At the PBE level, HfTiN2 (space group Pmmn) shows a DOS within ~0.2 eV of EF of 0.378 states/eV per atom. According to PBE, BiRuLa₂O₆ (space group R3, rhombohedral) (under 10 GPa pressure) has a DOS within ~0.2 eV of EF of 0.348 states/eV per atom, a spin polarization P close to the Fermi level of -96.68 % and a highest spin moment of any atom of 0.758 μB. At the LDA level, Ir₂NiSi₆ (space group Immm, orthorhombic) shows a DOS within ~0.2 eV of EF of 0.254 states/eV per atom. According to LDA, NiCu₃Al₃ (space group Cm, monoclinic) (uniaxial strain ε = -2.25% along [010]) has a DOS within ~0.2 eV of EF of 0.246 states/eV per atom. According to LDA (VWN), an isolated sheet of HfNbSe₄ (remark: doubtful) has a DOS within ~0.2 eV of EF of 0.434 states/eV per atom. At the PBE level, HfNbAlC (space group P-3m1) (+1.5% uniaxial strain along [0001]) shows a DOS within ~0.2 eV of EF of 0.337 states/eV per atom, an E(ε) − E(0) of 2.474 meV atom⁻¹ and an axial stress under uniaxial loading (tensile positive) of 3.302 GPa. At the r2SCAN level, V₃Fe₃Co₂ (space group P-4m2, tetragonal) (+1% biaxial strain parallel to (001)) (remark: doubtful) shows a DOS within ~0.2 eV of EF of 0.369 states/eV per atom, a spin polarization P close to the Fermi level of 36.06 % and a highest spin moment of any atom of 2.785 μB. At the RPBE+SOC level, RuSi₂ (space group Fm-3m, cubic) shows a DOS within ~0.2 eV of EF of 0.735 states/eV per atom and an average band velocity magnitude at EF of 5.572 10⁵ m/s. According to LDA, rock-salt TiN (space group Fm-3m) (-0.5% uniaxial strain along [110]) has a DOS within ~0.2 eV of EF of 0.405 states/eV per atom and an average band velocity magnitude at EF of 7.258 10⁵ m/s. According to PBE, AlCu (space group R-3m) (+1% uniaxial strain along [0001]) has a DOS within ~0.2 eV of EF of 0.327 states/eV per atom, an average band velocity magnitude at EF of 9.394 10⁵ m/s, an E(ε) − E(0) of 0.823 meV atom⁻¹ and an axial stress under uniaxial loading (tensile positive) of 2.103 GPa. At the PBE level, HfVRe (space group Imma, orthorhombic) (+3% [001]/[100] shear strain) shows a DOS within ~0.2 eV of EF of 0.501 states/eV per atom. At the LDA level, TaPtS2Se2 (space group C2/m) shows a DOS within ~0.2 eV of EF of 0.532 states/eV per atom. At the r2SCAN level, Ta₂NbCN₂ (space group Pm, monoclinic) (uniaxial strain ε = +2.25% along [010]) shows a DOS within ~0.2 eV of EF of 0.215 states/eV per atom, an E(ε) − E(0) of 11.07 meV atom⁻¹ and an axial stress under uniaxial loading (tensile positive) of 13.18 GPa. At the PBE+D3 level, InGa₄As₂Sb₃ (space group R3m, rhombohedral) (+3% biaxial strain parallel to (0001)) (remark: doubtful) shows a DOS within ~0.2 eV of EF of 0.040 states/eV per atom. According to rev-vdW-DF2, MoSSe (space group P3m1, trigonal) (in the unit cell of HfSSe) (remark: doubtful) has a DOS within ~0.2 eV of EF of 0.641 states/eV per atom. At the PBEsol level, Co (space group Fm-3m) (started as Fmmm) shows a DOS within ~0.2 eV of EF of 1.125 states/eV per atom, an average band velocity magnitude at EF of 3.856 10⁵ m/s, a spin polarization P close to the Fermi level of -73.22 %, a highest spin moment of any atom of 1.707 μB and a structural energy difference ΔE relative to the bcc phase of -95.76 meV atom⁻¹. In experiments on Co (cubic close-packed (fcc), nanocrystalline, Fm-3m), the ordered moment is 1.8 μB (film, 21.6 nm, for Co, 300 K, SQUID magnetometry). At the PBEsol level, Hf₂NbO₆ (space group P-3m1, trigonal) (+3% biaxial strain parallel to (0001)) (remark: doubtful: the average over energy may be far from the value at the Fermi level itself, and can even change the other way) shows a DOS within ~0.2 eV of EF of 0.706 states/eV per atom. According to LDA, Zr₂Al (space group I4/mcm, tetragonal) has a DOS within ~0.2 eV of EF of 1.099 states/eV per atom. According to revTPSS, Ti2Sn (space group P63/mmc) (remark: doubtful) has a DOS within ~0.2 eV of EF of 0.558 states/eV per atom. At the r2SCAN level, Pd₂Ir₂GeSi (space group P-6m2, hexagonal) shows a DOS within ~0.2 eV of EF of 0.483 states/eV per atom. At the PBE level, IrMoO₅ (space group Amm2, orthorhombic) (+1.5% biaxial strain parallel to (001)) shows a DOS within ~0.2 eV of EF of 0.312 states/eV per atom, an E(ε) − E(0) of 8.861 meV atom⁻¹ and a mean biaxial stress (tension positive) of 7.231 GPa. At the r²SCAN+rVV10 level, NbSn2S5Se (space group P3m1) shows a DOS within ~0.2 eV of EF of 0.270 states/eV per atom. At the revPBE+D3(BJ) level, SnGe₃ (space group P3m1, trigonal) (+1.5% biaxial strain parallel to (11-20)) shows a DOS within ~0.2 eV of EF of 0.075 states/eV per atom. According to PBE, W₃GeSi₅ (space group Imm2, orthorhombic) (-0.8% biaxial strain parallel to (001)) (remark: doubtful) has a DOS within ~0.2 eV of EF of 0.115 states/eV per atom. At the r2SCAN level, Sn₂CSi (space group R3m, rhombohedral) (+1% biaxial strain parallel to (0001)) shows a DOS within ~0.2 eV of EF of 0.168 states/eV per atom and an average band velocity magnitude at EF of 3.930 10⁵ m/s. At the LDA level, Nb₂CN (space group Imm2, orthorhombic) (-1.5% biaxial strain parallel to (010)) shows a DOS within ~0.2 eV of EF of 0.499 states/eV per atom and an average band velocity magnitude at EF of 3.503 10⁵ m/s. At the PBEsol level, AuPbO2 (space group P63/mmc) (-0.8% uniaxial strain along [0001]) shows a DOS within ~0.2 eV of EF of 0.358 states/eV per atom, an E(ε) − E(0) of 0.429 meV atom⁻¹ and an axial stress under uniaxial loading (tensile positive) of -0.940 GPa. At the LAK level, Hf5MoC4 (space group P-3m1) (at 4 GPa) shows a DOS within ~0.2 eV of EF of 0.333 states/eV per atom. According to PBEsol, In2NiSn (space group P4/mmm) has a DOS within ~0.2 eV of EF of 0.497 states/eV per atom and an average band velocity magnitude at EF of 7.342 10⁵ m/s. At the BLYP level, ZrNb2N3 (space group Immm) (+2.4% biaxial strain in the (100) plane) shows a DOS within ~0.2 eV of EF of 0.408 states/eV per atom, an E(ε) − E(0) of 20.31 meV atom⁻¹ and a mean biaxial stress (tension positive) of 11.04 GPa. At the PBE+D3(BJ) level, SnSeTe (space group P3m1, trigonal) (in the unit cell of PtSeTe) shows a DOS within ~0.2 eV of EF of 0.371 states/eV per atom. At the PBEsol level, C15 ScAl₂ (space group Fd-3m, cubic) (+3% biaxial strain parallel to (001)) shows a DOS within ~0.2 eV of EF of 0.630 states/eV per atom, an E(ε) − E(0) of 20.56 meV atom⁻¹ and a mean biaxial stress (tension positive) of 5.775 GPa.